Relaxed structures from a DFT study of Ni on Ge's site in Ge (Fd-3m)

They can include metastable forms and reference structures, such as a clean host or a free molecule. Learned potentials proposed many of the starting structures, and made any amorphous part.

A periodic cell (Ge53Ni, charge -1, net moment 1 μB), relaxed in HSE06 with forces of up to 0.17 eV/Å left:
54
Lattice="8.5147 -8.5147 0 8.5147 0 8.5147 0 -8.5147 8.5147" pbc="T T T"
Ge 7.88 -6.534 2.144
Ge 4.966 -3.547 2.116
Ge 1.987 -0.612 2.133
Ge 9.216 -10.639 3.546
Ge 3.546 -4.965 3.538
Ge 6.377 -7.815 3.556
Ge 7.783 -9.246 4.98
Ge 4.961 -6.389 4.956
Ge 10.661 -6.37 4.968
Ge 2.121 -3.553 4.955
Ge 7.814 -3.532 4.968
Ge 4.981 -0.703 4.969
Ge 9.271 -13.495 6.382
Ge 6.371 -10.664 6.409
Ge 12.07 -10.653 6.376
Ge 3.543 -7.762 6.375
Ge 9.226 -7.803 6.371
Ge 6.378 -4.958 6.376
Ge 7.828 -12.088 7.797
Ge 4.947 -9.207 7.792
Ge 10.646 -9.226 7.79
Ge 2.099 -6.437 7.843
Ge 7.803 -6.384 7.79
Ge 13.494 -6.397 7.785
Ge 4.976 -3.539 7.822
Ge 10.63 -3.532 7.79
Ge 7.915 -0.586 7.956
Ni 9.29 -16.238 9.202
Ge 6.445 -13.551 9.212
Ge 12.057 -13.492 9.166
Ge 3.48 -10.581 9.212
Ge 9.227 -10.645 9.222
Ge 14.927 -10.614 9.165
Ge 6.382 -7.803 9.221
Ge 12.068 -7.805 9.22
Ge 9.222 -4.961 9.222
Ge 10.643 -12.088 10.62
Ge 7.808 -9.22 10.634
Ge 13.49 -9.24 10.625
Ge 4.946 -6.385 10.624
Ge 10.638 -6.391 10.633
Ge 7.79 -3.535 10.624
Ge 9.212 -13.507 12.047
Ge 14.9 -13.493 12.048
Ge 12.048 -10.648 12.046
Ge 12.045 -16.335 12.051
Ge 6.385 -10.646 12.053
Ge 9.224 -7.805 12.072
Ge 13.483 -12.061 13.457
Ge 10.643 -9.229 13.494
Ge 7.802 -6.387 13.495
Ge 14.933 -16.363 14.929
Ge 12.076 -13.465 14.903
Ge 9.183 -10.607 14.934

A periodic cell (Ge53Ni), relaxed in DD-RSH-CAM:
54
Lattice="8.5147 -8.5147 0 8.5147 0 8.5147 0 -8.5147 8.5147" pbc="T T T"
Ge 7.896 -6.46 1.956
Ge 2.05 -0.638 1.955
Ge 4.975 -3.548 2.143
Ge 9.254 -10.616 3.473
Ge 6.428 -7.773 3.463
Ge 3.551 -4.971 3.544
Ge 7.821 -9.212 4.904
Ge 4.985 -6.397 4.95
Ge 10.645 -6.4 4.91
Ge 2.12 -3.552 4.959
Ge 7.827 -3.539 4.968
Ge 4.97 -0.702 4.957
Ge 6.419 -10.619 6.35
Ge 12.059 -10.64 6.363
Ge 9.231 -7.806 6.357
Ge 6.404 -4.975 6.363
Ge 9.295 -13.504 6.465
Ge 3.547 -7.727 6.458
Ge 7.833 -12.033 7.788
Ge 5.003 -9.207 7.783
Ge 10.645 -9.22 7.79
Ge 7.819 -6.393 7.79
Ge 13.461 -6.398 7.788
Ge 4.967 -3.556 7.761
Ge 10.638 -3.578 7.793
Ge 2.181 -6.355 8.054
Ge 7.758 -0.752 8.081
Ni 9.227 -16.324 9.02
Ge 6.393 -13.476 9.149
Ge 3.561 -10.646 9.15
Ge 9.241 -10.63 9.239
Ge 6.404 -7.797 9.235
Ge 12.059 -7.815 9.235
Ge 9.223 -4.982 9.238
Ge 12.151 -13.398 9.263
Ge 14.811 -10.746 9.267
Ge 10.671 -12.028 10.667
Ge 7.828 -9.208 10.655
Ge 13.459 -9.243 10.666
Ge 5.005 -6.369 10.665
Ge 10.637 -6.403 10.656
Ge 7.795 -3.584 10.669
Ge 12.036 -16.35 11.978
Ge 9.216 -13.51 11.99
Ge 14.936 -13.514 12.135
Ge 6.4 -10.64 12.058
Ge 12.042 -10.612 12.136
Ge 9.232 -7.805 12.117
Ge 13.491 -12.062 13.495
Ge 10.637 -9.194 13.586
Ge 7.834 -6.411 13.586
Ge 12.048 -13.503 14.864
Ge 14.924 -16.387 14.979
Ge 9.181 -10.614 14.987

A periodic cell (Ge53Ni, net moment 2 μB), relaxed in DD-RSH-CAM:
54
Lattice="8.5147 -8.5147 0 8.5147 0 8.5147 0 -8.5147 8.5147" pbc="T T T"
Ge 7.88 -6.444 2.094
Ge 4.975 -3.549 2.115
Ge 2.075 -0.647 2.094
Ge 9.254 -10.622 3.509
Ge 6.418 -7.779 3.508
Ge 3.558 -4.966 3.535
Ge 7.807 -9.23 4.952
Ge 4.985 -6.4 4.956
Ge 10.662 -6.377 4.96
Ge 7.822 -3.557 4.958
Ge 2.123 -3.542 4.955
Ge 4.963 -0.702 4.959
Ge 9.297 -13.477 6.401
Ge 12.074 -10.655 6.37
Ge 6.402 -10.635 6.389
Ge 9.233 -7.805 6.361
Ge 3.563 -7.736 6.402
Ge 6.385 -4.962 6.37
Ge 7.836 -12.061 7.806
Ge 4.977 -9.201 7.805
Ge 10.652 -9.225 7.796
Ge 7.812 -6.387 7.796
Ge 13.49 -6.409 7.808
Ge 4.971 -3.553 7.822
Ge 10.629 -3.548 7.81
Ge 2.177 -6.347 7.873
Ge 7.77 -0.751 7.879
Ni 9.231 -16.321 9.041
Ge 6.42 -13.507 9.2
Ge 12.099 -13.453 9.231
Ge 14.874 -10.679 9.227
Ge 3.532 -10.617 9.2
Ge 9.243 -10.634 9.229
Ge 6.401 -7.794 9.229
Ge 12.062 -7.817 9.228
Ge 9.222 -4.978 9.228
Ge 10.662 -12.053 10.666
Ge 7.827 -9.209 10.662
Ge 13.484 -9.234 10.664
Ge 4.981 -6.378 10.667
Ge 10.638 -6.402 10.663
Ge 7.803 -3.559 10.664
Ge 12.048 -16.344 12.03
Ge 9.214 -13.502 12.03
Ge 6.392 -10.645 12.049
Ge 14.925 -13.5 12.095
Ge 12.055 -10.624 12.094
Ge 9.232 -7.806 12.109
Ge 13.492 -12.061 13.501
Ge 10.647 -9.218 13.56
Ge 7.817 -6.395 13.56
Ge 14.9 -16.391 14.917
Ge 12.068 -13.484 14.908
Ge 9.166 -10.651 14.916

A periodic cell (Ge53Ni, charge -1, net moment 1 μB), relaxed in DD-RSH-CAM:
54
Lattice="8.5147 -8.5147 0 8.5147 0 8.5147 0 -8.5147 8.5147" pbc="T T T"
Ge 7.881 -6.461 2.101
Ge 4.965 -3.549 2.109
Ge 2.052 -0.632 2.1
Ge 9.238 -10.62 3.525
Ge 6.408 -7.79 3.525
Ge 3.551 -4.963 3.549
Ge 4.978 -6.402 4.947
Ge 2.112 -3.537 4.947
Ge 7.799 -9.23 4.961
Ge 10.652 -6.377 4.965
Ge 7.819 -3.557 4.952
Ge 4.957 -0.696 4.95
Ge 9.284 -13.483 6.395
Ge 12.072 -10.656 6.376
Ge 6.386 -10.642 6.398
Ge 9.224 -7.805 6.384
Ge 3.549 -7.745 6.393
Ge 6.373 -4.957 6.376
Ge 7.824 -12.074 7.792
Ge 4.956 -9.206 7.792
Ge 10.649 -9.231 7.793
Ge 2.152 -6.368 7.846
Ge 7.799 -6.379 7.793
Ge 13.493 -6.403 7.793
Ge 4.967 -3.547 7.82
Ge 10.627 -3.536 7.793
Ge 7.796 -0.713 7.865
Ni 9.234 -16.307 9.099
Ge 6.422 -13.516 9.219
Ge 12.08 -13.465 9.207
Ge 14.887 -10.656 9.206
Ge 3.513 -10.606 9.219
Ge 9.231 -10.646 9.229
Ge 6.384 -7.797 9.228
Ge 12.064 -7.811 9.228
Ge 9.219 -4.965 9.23
Ge 10.655 -12.068 10.643
Ge 7.811 -9.217 10.643
Ge 13.488 -9.233 10.642
Ge 4.961 -6.376 10.643
Ge 10.638 -6.392 10.645
Ge 7.794 -3.542 10.642
Ge 12.041 -16.333 12.043
Ge 9.213 -13.504 12.042
Ge 14.915 -13.496 12.076
Ge 6.383 -10.648 12.06
Ge 12.049 -10.628 12.075
Ge 9.225 -7.804 12.091
Ge 13.484 -12.06 13.476
Ge 10.64 -9.219 13.524
Ge 7.81 -6.39 13.524
Ge 14.903 -16.378 14.912
Ge 12.067 -13.478 14.912
Ge 9.167 -10.638 14.914

A periodic cell (Ge53Ni, charge -3, net moment 1 μB), relaxed in DD-RSH-CAM:
54
Lattice="8.5147 -8.5147 0 8.5147 0 8.5147 0 -8.5147 8.5147" pbc="T T T"
Ge 7.9 -6.463 2.01
Ge 2.035 -0.606 1.999
Ge 4.96 -3.544 2.125
Ge 9.294 -10.593 3.518
Ge 6.428 -7.727 3.519
Ge 3.547 -4.962 3.587
Ge 7.811 -9.211 4.921
Ge 10.637 -6.384 4.928
Ge 4.964 -6.422 4.973
Ge 2.088 -3.543 4.971
Ge 7.831 -3.549 4.97
Ge 4.957 -0.673 4.968
Ge 9.277 -13.505 6.423
Ge 12.079 -10.663 6.392
Ge 6.397 -10.627 6.374
Ge 9.223 -7.8 6.386
Ge 3.518 -7.746 6.424
Ge 6.357 -4.944 6.392
Ge 7.795 -12.081 7.786
Ge 4.94 -9.228 7.785
Ge 10.649 -9.229 7.798
Ge 7.793 -6.374 7.798
Ge 13.506 -6.375 7.787
Ge 10.649 -3.522 7.784
Ge 2.03 -6.479 7.898
Ge 4.96 -3.547 7.863
Ge 7.887 -0.625 7.872
Ni 9.203 -16.318 9.163
Ge 12.02 -13.517 9.174
Ge 9.22 -10.655 9.229
Ge 14.936 -10.603 9.169
Ge 6.366 -7.804 9.228
Ge 12.076 -7.798 9.227
Ge 9.224 -4.947 9.226
Ge 6.399 -13.491 9.28
Ge 3.528 -10.624 9.277
Ge 10.637 -12.096 10.641
Ge 7.799 -9.223 10.645
Ge 13.526 -9.209 10.635
Ge 4.925 -6.387 10.641
Ge 10.644 -6.379 10.644
Ge 7.812 -3.5 10.637
Ge 12.017 -16.38 12.038
Ge 9.159 -13.513 12.042
Ge 14.912 -13.484 12.037
Ge 12.056 -10.623 12.036
Ge 6.378 -10.642 12.097
Ge 9.222 -7.801 12.087
Ge 13.482 -12.054 13.452
Ge 10.651 -9.227 13.504
Ge 7.796 -6.373 13.504
Ge 14.919 -16.37 14.928
Ge 12.057 -13.485 14.891
Ge 9.169 -10.621 14.927

A periodic cell (Ge53Ni, charge -4), relaxed in DD-RSH-CAM:
54
Lattice="8.5147 -8.5147 0 8.5147 0 8.5147 0 -8.5147 8.5147" pbc="T T T"
Ge 7.901 -6.484 1.917
Ge 2.028 -0.625 1.917
Ge 4.961 -3.558 2.148
Ge 9.326 -10.603 3.489
Ge 6.436 -7.702 3.485
Ge 3.538 -4.981 3.599
Ge 7.815 -9.215 4.861
Ge 10.625 -6.402 4.865
Ge 4.944 -6.449 4.982
Ge 2.073 -3.572 4.984
Ge 7.837 -3.543 4.977
Ge 4.971 -0.671 4.976
Ge 6.405 -10.619 6.338
Ge 12.082 -10.678 6.381
Ge 9.219 -7.809 6.352
Ge 6.346 -4.951 6.381
Ge 9.286 -13.546 6.454
Ge 3.478 -7.739 6.456
Ge 7.783 -12.09 7.762
Ge 4.93 -9.246 7.764
Ge 10.645 -9.235 7.784
Ge 7.79 -6.387 7.783
Ge 13.505 -6.373 7.763
Ge 10.654 -3.531 7.761
Ge 4.955 -3.559 7.868
Ge 1.908 -6.6 7.995
Ge 7.997 -0.524 7.966
Ge 11.98 -13.561 9.128
Ge 14.966 -10.58 9.121
Ge 9.215 -10.672 9.218
Ge 6.351 -7.815 9.217
Ge 12.086 -7.805 9.215
Ge 9.221 -4.948 9.215
Ni 9.207 -16.343 9.315
Ge 6.378 -13.48 9.271
Ge 3.548 -10.661 9.271
Ge 10.635 -12.125 10.627
Ge 7.798 -9.228 10.638
Ge 13.545 -9.222 10.622
Ge 4.897 -6.395 10.627
Ge 10.639 -6.391 10.636
Ge 7.805 -3.489 10.622
Ge 12.004 -16.429 12.004
Ge 9.116 -13.531 12.007
Ge 14.906 -13.494 12.012
Ge 12.053 -10.632 12.012
Ge 6.381 -10.645 12.107
Ge 9.219 -7.809 12.099
Ge 13.479 -12.064 13.434
Ge 10.657 -9.247 13.509
Ge 7.78 -6.372 13.509
Ge 12.037 -13.509 14.852
Ge 14.946 -16.395 14.959
Ge 9.151 -10.602 14.956

A periodic cell (Ge53Ni, charge -4, net moment 2 μB), relaxed in DD-RSH-CAM with forces of up to 0.11 eV/Å left:
54
Lattice="8.5147 -8.5147 0 8.5147 0 8.5147 0 -8.5147 8.5147" pbc="T T T"
Ge 7.903 -6.475 1.995
Ge 2.047 -0.629 2.022
Ge 4.961 -3.559 2.109
Ge 9.29 -10.614 3.517
Ge 6.426 -7.73 3.507
Ge 3.543 -4.972 3.57
Ge 7.806 -9.22 4.902
Ge 10.637 -6.393 4.906
Ge 4.952 -6.43 4.96
Ge 2.086 -3.565 4.963
Ge 7.827 -3.553 4.951
Ge 4.967 -0.688 4.952
Ge 9.27 -13.512 6.423
Ge 12.074 -10.67 6.38
Ge 6.394 -10.629 6.368
Ge 3.512 -7.755 6.423
Ge 9.22 -7.809 6.372
Ge 6.357 -4.957 6.38
Ge 7.789 -12.087 7.78
Ge 4.934 -9.239 7.783
Ge 10.647 -9.235 7.774
Ge 7.792 -6.385 7.775
Ge 13.497 -6.383 7.782
Ge 4.955 -3.559 7.832
Ge 10.64 -3.53 7.785
Ge 2.018 -6.489 7.896
Ge 7.874 -0.633 7.865
Ni 9.222 -16.359 9.172
Ge 12.021 -13.524 9.168
Ge 9.224 -10.664 9.222
Ge 14.922 -10.617 9.165
Ge 6.364 -7.81 9.223
Ge 12.07 -7.813 9.227
Ge 9.211 -4.959 9.228
Ge 6.4 -13.506 9.27
Ge 3.523 -10.635 9.274
Ge 10.641 -12.104 10.628
Ge 7.802 -9.229 10.621
Ge 13.52 -9.22 10.628
Ge 4.923 -6.392 10.627
Ge 10.634 -6.393 10.631
Ge 7.801 -3.51 10.627
Ge 12.027 -16.392 12.038
Ge 9.153 -13.521 12.031
Ge 14.901 -13.49 12.046
Ge 12.054 -10.636 12.046
Ge 6.379 -10.653 12.076
Ge 9.213 -7.813 12.092
Ge 13.475 -12.065 13.454
Ge 10.644 -9.238 13.497
Ge 7.788 -6.382 13.497
Ge 14.907 -16.38 14.928
Ge 12.042 -13.497 14.893
Ge 9.159 -10.633 14.928

A periodic cell (Ge53Ni, net moment 2 μB), relaxed in DD-RSH-CAM:
54
Lattice="8.5147 -8.5147 0 8.5147 0 8.5147 0 -8.5147 8.5147" pbc="T T T"
Ge 4.965 -3.548 2.135
Ge 7.73 -6.311 2.19
Ge 2.202 -0.772 2.181
Ge 9.242 -10.662 3.539
Ge 6.357 -7.789 3.542
Ge 3.54 -4.973 3.539
Ge 7.818 -9.209 4.94
Ge 10.636 -6.396 4.942
Ge 4.933 -6.401 4.993
Ge 2.114 -3.578 4.991
Ge 7.814 -3.516 4.995
Ge 4.999 -0.699 4.993
Ge 9.248 -13.523 6.405
Ge 12.076 -10.658 6.37
Ge 6.4 -10.631 6.351
Ge 3.505 -7.781 6.406
Ge 9.226 -7.802 6.378
Ge 6.37 -4.955 6.37
Ge 7.822 -12.052 7.779
Ge 4.982 -9.208 7.777
Ge 10.65 -9.231 7.789
Ge 7.8 -6.378 7.79
Ge 13.471 -6.399 7.779
Ge 10.633 -3.556 7.781
Ge 4.966 -3.549 7.835
Ge 2.017 -6.499 7.896
Ge 7.914 -0.599 7.89
Ge 12.028 -13.52 9.149
Ge 14.936 -10.605 9.145
Ge 6.378 -13.472 9.16
Ge 3.559 -10.647 9.16
Ge 9.228 -10.641 9.217
Ge 6.391 -7.801 9.216
Ge 12.06 -7.806 9.215
Ge 9.224 -4.967 9.216
Ni 9.215 -16.319 9.431
Ge 10.654 -12.077 10.615
Ge 7.813 -9.217 10.636
Ge 13.495 -9.231 10.614
Ge 4.959 -6.374 10.616
Ge 10.637 -6.393 10.635
Ge 7.799 -3.528 10.613
Ge 14.903 -13.473 12.03
Ge 12.068 -10.646 12.03
Ge 12.095 -16.334 12.056
Ge 9.211 -13.455 12.057
Ge 6.393 -10.638 12.05
Ge 9.225 -7.805 12.068
Ge 13.485 -12.06 13.462
Ge 10.656 -9.234 13.477
Ge 7.796 -6.375 13.478
Ge 14.94 -16.342 14.916
Ge 12.055 -13.489 14.864
Ge 9.205 -10.604 14.917

A periodic cell (Ge53Ni, charge -1, net moment 1 μB), relaxed in DD-RSH-CAM:
54
Lattice="8.5147 -8.5147 0 8.5147 0 8.5147 0 -8.5147 8.5147" pbc="T T T"
Ge 7.747 -6.321 2.143
Ge 4.965 -3.548 2.128
Ge 2.189 -0.764 2.139
Ge 9.258 -10.657 3.541
Ge 6.369 -7.77 3.541
Ge 3.545 -4.97 3.556
Ge 7.822 -9.205 4.922
Ge 10.632 -6.4 4.923
Ge 4.937 -6.408 4.991
Ge 2.107 -3.576 4.99
Ge 7.822 -3.519 4.993
Ge 4.996 -0.691 4.991
Ge 6.403 -10.626 6.346
Ge 9.247 -13.519 6.417
Ge 12.076 -10.657 6.378
Ge 3.508 -7.782 6.417
Ge 9.226 -7.803 6.379
Ge 6.37 -4.955 6.378
Ge 7.81 -12.053 7.775
Ge 4.976 -9.219 7.775
Ge 10.65 -9.228 7.79
Ge 7.8 -6.38 7.79
Ge 13.475 -6.387 7.776
Ge 10.644 -3.556 7.776
Ge 4.965 -3.549 7.834
Ge 2.013 -6.501 7.885
Ge 7.918 -0.597 7.878
Ge 6.369 -13.461 9.188
Ge 12.024 -13.522 9.154
Ge 3.567 -10.658 9.189
Ge 9.224 -10.643 9.22
Ge 14.94 -10.603 9.151
Ge 6.386 -7.807 9.22
Ge 12.064 -7.8 9.219
Ge 9.228 -4.964 9.219
Ni 9.217 -16.322 9.43
Ge 10.649 -12.081 10.616
Ge 7.809 -9.221 10.639
Ge 13.504 -9.224 10.613
Ge 4.95 -6.382 10.616
Ge 10.641 -6.388 10.639
Ge 7.805 -3.524 10.614
Ge 14.904 -13.478 12.028
Ge 12.066 -10.64 12.028
Ge 12.084 -16.352 12.056
Ge 9.195 -13.461 12.059
Ge 6.388 -10.642 12.068
Ge 9.225 -7.805 12.076
Ge 13.485 -12.059 13.451
Ge 10.657 -9.235 13.478
Ge 7.794 -6.373 13.478
Ge 14.938 -16.34 14.928
Ge 12.052 -13.493 14.859
Ge 9.206 -10.608 14.929

A periodic cell (Ge53Ni, charge -2, net moment 2 μB), relaxed in HSE06:
54
Lattice="8.5147 -8.5147 0 8.5147 0 8.5147 0 -8.5147 8.5147" pbc="T T T"
Ge 7.918 -6.507 2.006
Ge 2.007 -0.594 2.004
Ge 4.966 -3.548 2.107
Ge 9.272 -10.607 3.514
Ge 6.42 -7.755 3.515
Ge 3.553 -4.961 3.553
Ge 7.806 -9.221 4.925
Ge 10.643 -6.387 4.929
Ge 4.967 -6.401 4.956
Ge 2.113 -3.547 4.956
Ge 7.819 -3.546 4.959
Ge 4.968 -0.695 4.958
Ge 9.279 -13.49 6.421
Ge 6.397 -10.632 6.378
Ge 12.065 -10.646 6.383
Ge 3.54 -7.75 6.42
Ge 9.224 -7.805 6.373
Ge 6.382 -4.965 6.383
Ge 7.806 -12.072 7.792
Ge 4.957 -9.225 7.791
Ge 10.643 -9.222 7.802
Ge 7.806 -6.388 7.802
Ge 13.491 -6.383 7.791
Ge 4.966 -3.548 7.811
Ge 10.645 -3.539 7.792
Ge 2.099 -6.42 7.909
Ge 7.85 -0.661 7.934
Ni 9.234 -16.306 9.117
Ge 6.417 -13.512 9.242
Ge 12.071 -13.473 9.197
Ge 9.225 -10.651 9.233
Ge 3.515 -10.612 9.242
Ge 14.895 -10.649 9.194
Ge 6.376 -7.805 9.232
Ge 12.074 -7.804 9.232
Ge 9.224 -4.957 9.232
Ge 10.647 -12.079 10.647
Ge 7.808 -9.22 10.645
Ge 13.503 -9.227 10.646
Ge 4.949 -6.383 10.647
Ge 10.641 -6.389 10.644
Ge 7.802 -3.528 10.646
Ge 12.026 -16.367 12.029
Ge 9.18 -13.518 12.029
Ge 14.911 -13.49 12.072
Ge 6.381 -10.649 12.066
Ge 12.055 -10.631 12.072
Ge 9.225 -7.804 12.092
Ge 13.484 -12.06 13.474
Ge 10.643 -9.223 13.523
Ge 7.806 -6.387 13.523
Ge 14.914 -16.371 14.942
Ge 12.056 -13.489 14.891
Ge 9.174 -10.629 14.943

A periodic cell (Ge53Ni, charge -2), relaxed in DD-RSH-CAM with forces of up to 0.19 eV/Å left:
54
Lattice="8.5147 -8.5147 0 8.5147 0 8.5147 0 -8.5147 8.5147" pbc="T T T"
Ge 7.985 -6.59 2.111
Ge 4.964 -3.551 2.076
Ge 1.962 -0.492 2.113
Ge 9.253 -10.601 3.535
Ge 3.556 -4.953 3.538
Ge 6.404 -7.785 3.551
Ge 7.811 -3.55 4.946
Ge 4.968 -0.713 4.948
Ge 7.789 -9.24 4.973
Ge 4.96 -6.39 4.953
Ge 10.668 -6.362 4.982
Ge 2.115 -3.551 4.951
Ge 9.283 -13.509 6.404
Ge 6.381 -10.656 6.413
Ge 12.073 -10.661 6.382
Ge 3.533 -7.754 6.391
Ge 9.226 -7.803 6.385
Ge 6.371 -4.953 6.382
Ge 7.821 -12.098 7.796
Ge 4.94 -9.212 7.791
Ge 10.65 -9.23 7.798
Ge 7.799 -6.378 7.799
Ge 13.512 -6.397 7.791
Ge 4.964 -3.55 7.836
Ge 10.629 -3.507 7.797
Ge 2.027 -6.516 7.901
Ge 7.895 -0.587 7.881
Ge 12.028 -13.522 9.15
Ge 14.935 -10.602 9.144
Ni 9.216 -16.331 9.185
Ge 6.48 -13.579 9.247
Ge 9.228 -10.658 9.229
Ge 3.457 -10.543 9.248
Ge 6.373 -7.803 9.229
Ge 12.077 -7.805 9.228
Ge 9.223 -4.949 9.229
Ge 10.653 -12.1 10.627
Ge 7.808 -9.223 10.637
Ge 13.517 -9.232 10.628
Ge 4.941 -6.371 10.631
Ge 10.641 -6.387 10.636
Ge 7.802 -3.499 10.624
Ge 14.912 -13.473 12.041
Ge 6.375 -10.66 12.046
Ge 12.061 -10.641 12.041
Ge 12.052 -16.326 12.071
Ge 9.209 -13.518 12.054
Ge 9.225 -7.804 12.081
Ge 13.485 -12.059 13.466
Ge 10.652 -9.234 13.494
Ge 7.799 -6.373 13.493
Ge 14.908 -16.369 14.894
Ge 12.077 -13.459 14.932
Ge 9.166 -10.622 14.908

A periodic cell (Ge53Ni, charge -2, net moment 2 μB), relaxed in DD-RSH-CAM:
54
Lattice="8.5147 -8.5147 0 8.5147 0 8.5147 0 -8.5147 8.5147" pbc="T T T"
Ge 7.878 -6.455 2.043
Ge 2.057 -0.637 2.043
Ge 4.967 -3.548 2.11
Ge 9.277 -10.61 3.527
Ge 6.419 -7.751 3.526
Ge 3.553 -4.962 3.564
Ge 7.81 -9.218 4.93
Ge 10.642 -6.388 4.934
Ge 4.97 -6.41 4.958
Ge 7.826 -3.551 4.958
Ge 2.106 -3.545 4.958
Ge 4.964 -0.687 4.958
Ge 9.268 -13.481 6.406
Ge 6.398 -10.63 6.383
Ge 12.069 -10.65 6.385
Ge 3.548 -7.761 6.407
Ge 9.225 -7.804 6.381
Ge 6.378 -4.961 6.385
Ge 7.797 -12.078 7.797
Ge 4.95 -9.231 7.798
Ge 10.645 -9.225 7.802
Ge 2.136 -6.379 7.834
Ge 7.804 -6.384 7.802
Ge 13.5 -6.378 7.797
Ge 4.965 -3.549 7.821
Ge 10.652 -3.53 7.796
Ge 7.804 -0.711 7.84
Ni 9.227 -16.316 9.118
Ge 12.068 -13.477 9.207
Ge 9.224 -10.654 9.23
Ge 14.897 -10.647 9.203
Ge 6.376 -7.806 9.23
Ge 12.074 -7.802 9.229
Ge 9.226 -4.954 9.229
Ge 6.405 -13.501 9.271
Ge 3.528 -10.624 9.27
Ge 7.805 -9.225 10.643
Ge 13.506 -9.217 10.646
Ge 4.947 -6.39 10.65
Ge 10.644 -6.384 10.643
Ge 7.811 -3.523 10.646
Ge 10.64 -12.082 10.65
Ge 12.03 -16.37 12.043
Ge 9.175 -13.513 12.044
Ge 14.912 -13.488 12.063
Ge 6.38 -10.647 12.077
Ge 12.057 -10.631 12.062
Ge 9.225 -7.804 12.083
Ge 13.484 -12.059 13.472
Ge 10.644 -9.224 13.509
Ge 7.804 -6.386 13.509
Ge 14.902 -16.363 14.923
Ge 12.056 -13.488 14.898
Ge 9.181 -10.642 14.922

A periodic cell (Ge53Ni, charge -1, net moment 1 μB), relaxed in DD-RSH-CAM with forces of up to 0.12 eV/Å left:
54
Lattice="8.5147 -8.5147 0 8.5147 0 8.5147 0 -8.5147 8.5147" pbc="T T T"
Ge 4.962 -3.545 2.121
Ge 2.046 -0.673 2.147
Ge 7.817 -6.461 2.172
Ge 9.226 -10.643 3.561
Ge 6.37 -7.806 3.572
Ge 3.545 -4.965 3.551
Ge 7.796 -9.232 4.976
Ge 4.957 -6.391 4.972
Ge 10.646 -6.384 4.961
Ge 2.119 -3.552 4.967
Ge 7.812 -3.528 4.984
Ge 4.981 -0.702 4.98
Ge 9.25 -13.481 6.377
Ge 6.381 -10.655 6.399
Ge 12.069 -10.653 6.389
Ge 3.551 -7.785 6.372
Ge 9.224 -7.804 6.387
Ge 6.377 -4.959 6.391
Ge 7.813 -12.083 7.803
Ge 4.952 -9.22 7.798
Ge 10.646 -9.226 7.803
Ge 2.154 -6.375 7.78
Ge 7.803 -6.384 7.804
Ge 13.492 -6.393 7.791
Ge 4.976 -3.538 7.837
Ge 10.637 -3.539 7.791
Ge 7.879 -0.63 7.909
Ni 9.294 -16.217 9.204
Ge 6.415 -13.523 9.235
Ge 12.064 -13.482 9.187
Ge 3.503 -10.608 9.231
Ge 9.222 -10.647 9.229
Ge 14.923 -10.619 9.179
Ge 6.38 -7.808 9.228
Ge 12.068 -7.801 9.229
Ge 9.226 -4.96 9.23
Ge 10.631 -12.09 10.635
Ge 7.806 -9.221 10.643
Ge 13.492 -9.232 10.633
Ge 4.941 -6.397 10.638
Ge 10.638 -6.39 10.644
Ge 7.796 -3.534 10.635
Ge 14.896 -13.491 12.048
Ge 12.052 -10.65 12.046
Ge 12.045 -16.356 12.067
Ge 9.191 -13.496 12.071
Ge 6.383 -10.645 12.066
Ge 9.223 -7.806 12.081
Ge 13.482 -12.062 13.464
Ge 10.64 -9.24 13.492
Ge 7.79 -6.389 13.495
Ge 14.923 -16.365 14.932
Ge 12.067 -13.479 14.896
Ge 9.181 -10.618 14.937

A periodic cell (Ge53Ni, charge -1, net moment 1 μB), relaxed in r2SCAN with forces of up to 0.12 eV/Å left:
54
Lattice="8.5147 -8.5147 0 8.5147 0 8.5147 0 -8.5147 8.5147" pbc="T T T"
Ge 7.935 -6.545 2.034
Ge 1.991 -0.561 2.034
Ge 4.961 -3.555 2.127
Ge 9.247 -10.605 3.506
Ge 6.411 -7.784 3.512
Ge 3.544 -4.971 3.553
Ge 7.798 -9.231 4.946
Ge 10.654 -6.376 4.948
Ge 4.965 -6.404 4.961
Ge 2.114 -3.553 4.963
Ge 7.808 -3.554 4.963
Ge 4.962 -0.714 4.961
Ge 9.277 -13.508 6.426
Ge 12.062 -10.656 6.38
Ge 6.392 -10.643 6.385
Ge 3.531 -7.755 6.421
Ge 9.227 -7.804 6.368
Ge 6.377 -4.968 6.38
Ge 7.818 -12.077 7.796
Ge 4.963 -9.216 7.793
Ge 10.641 -9.227 7.795
Ge 7.805 -6.388 7.797
Ge 13.486 -6.397 7.791
Ge 4.958 -3.559 7.814
Ge 10.634 -3.543 7.795
Ge 2.085 -6.457 7.972
Ge 7.838 -0.661 7.972
Ni 9.224 -16.326 9.125
Ge 6.427 -13.531 9.207
Ge 12.069 -13.479 9.197
Ge 9.229 -10.651 9.232
Ge 14.882 -10.661 9.193
Ge 3.503 -10.598 9.207
Ge 6.382 -7.802 9.233
Ge 12.067 -7.813 9.229
Ge 9.218 -4.962 9.232
Ge 10.651 -12.077 10.646
Ge 7.81 -9.222 10.644
Ge 13.489 -9.239 10.645
Ge 4.96 -6.376 10.647
Ge 10.636 -6.395 10.641
Ge 7.795 -3.534 10.645
Ge 12.036 -16.339 12.027
Ge 9.203 -13.523 12.02
Ge 14.917 -13.493 12.074
Ge 6.384 -10.653 12.059
Ge 12.048 -10.633 12.074
Ge 9.223 -7.807 12.088
Ge 13.487 -12.06 13.473
Ge 10.637 -9.221 13.528
Ge 7.811 -6.393 13.529
Ge 14.913 -16.371 14.93
Ge 12.066 -13.478 14.895
Ge 9.176 -10.626 14.938
